monoclinic GeP (space group C2/m), on the r2SCAN+rVV10 structure | G0W0 from PBE | calculated least direct gap: 1.27 eV; vs experiment: band gap = 0.9 eV
tetragonal NaYTe₄O₁₀ (space group P4₂/nbc), based on the r2SCAN crystal structure | G0W0 from r²SCAN | calculated least direct gap: 5.35 eV